DFT results

- BaHgO2 (R-3m): r2SCAN+rVV10 (remark: without LO-TO splitting) highest zone-center phonon 650 cm⁻¹
- Tl2MgHfS4 (I-42m): r2SCAN+rVV10 density 6.13 g/cm³, energy above competing phases 139 meV/atom, cohesive energy 4.36 eV/atom
- Rb2LiAsO4 (Cmc2_1): r2SCAN formation energy -1.94 eV per atom
- BaCdTi2O6 (R3): r2SCANh calculated band gap 3.86 eV
- Ga3O3(BO3) (P6_3/m): r2SCAN magnetic moment 0.00 μB per atom
- Re3SnAs4P2 (I4/mmm), element: Sn: a learned potential, harmonic, on a structure that the potential relaxed and DFT didn't lowest optical phonon at Γ (negative if imaginary) by a learned potential 87 cm⁻¹, highest phonon at Γ without the LO shift by a learned potential 371 cm⁻¹, lowest phonon among the waves that double the cell (negative if imaginary) by a learned potential 69 cm⁻¹, most imaginary phonon (negative, or 0 if there is none) by a learned potential 0 cm⁻¹, top of the phonon spectrum by a learned potential 371 cm⁻¹, mean phonon frequency by a learned potential 211 cm⁻¹
- CsGe2SiP3 (Pmc2_1): r2SCAN+rVV10 density 3.49 g/cm³, energy above competing phases 18 meV/atom, cohesive energy 3.79 eV/atom
- SnSb2Te4 (R-3m): HSE06 calculated band gap 0.46 eV
- spinel zinc aluminum selenide: the Wannier-Mott model (on r2SCAN's masses and permittivity) radius of the exciton by the Wannier-Mott model 20.5 Å, binding energy of the exciton by the Wannier-Mott model 0.050 eV
- ThZrSb2Te2 (Imm2): r2SCAN+D4 width of the hyperbolic range of photon energy 0.00 eV, chroma C* 1, lightness L* 71, redness a* 0.00, yellowness b* -1, share of sunlight that a flat surface absorbs 55 %
- V-phase Sc2AlSi2: PBEsol, fully quasi-harmonic mean linear thermal expansion at 300 K in the full quasi-harmonic approximation by PBEsol 11.0 10⁻⁶/K
- gallium monophosphide: HSE06 calculated band gap 2.26 eV; vs experimental value: band gap = 2.25 eV (zincblende, indirect)
- Sr2Sb2O2Se3 (C2/m): r2SCAN electron effective mass 0.33 electron masses
- PdPb2 (Fm-3m): r2SCAN bulk modulus 71 GPa, shear modulus 15 GPa, Young's modulus 42 GPa
- hafnium trihydride (P6_3/mmc): r2SCAN magnetic moment 0.00 μB per atom
- ScZr3Ni2 (Fmm2): PBEsol formation energy -0.32 eV per atom
- BaNi2Ge (Pnma): r2SCAN density 7.17 g/cm³, energy above competing phases 185 meV/atom, cohesive energy 4.03 eV/atom, states at Fermi level 0.49 per eV per atom
- VSbO5 (P2_1/m): r2SCAN+rVV10, averaged at 300 K mean hole mass 5.20 mₑ
- KPb2 (Fd-3m): r2SCAN volume 35.3 Å³ per atom; vs experimental value: KPb2 (P63/mmc): volume = 34.44 Å³/atom (diffraction)
- LiPdGa2 (Fm-3m): anisotropic Eliashberg theory in PBEsol superconducting temperature by anisotropic Eliashberg theory 0.4 K
- calcium bromide chloride (P4/nmm): HSE06 calculated least direct gap 5.54 eV
- Rb3Bi (P6_3/mmc): HSE06 volume 52.2 Å³ per atom
- KCuAu2S2 (P2_1/m): PBEsol volume 24.6 Å³ per atom
- Ra3Ga2Se6 (C2/c): r2SCAN+rVV10 density 6.14 g/cm³, energy above competing phases 2 meV/atom, cohesive energy 4.11 eV/atom